Simulation summary

Crystal	Space group	Case	Theory	Atomic volume [Å³/atom]	experimental value
hexagonal La$_2$O$_3$	-	(11-20)-plane biaxial strain: -1.5%	MACE-MPA-0 (machine-learned potential)	16.3	unstrained La2O3 (Ia-3): volume 18.62 Å³/atom (diffraction)
AlGa$_3$O$_6$	Cm, no. 8	+1.5% uniaxial deformation along [001]	MACE-MPA-0 (machine-learned potential)	10.7	-
CrMoN2	Cc	-	SevenNet-l3i5 (machine-learned potential)	9.2	-
Cs$_6$OBr$_4$	R-3c, no. 167	-	SCAN	43.0	-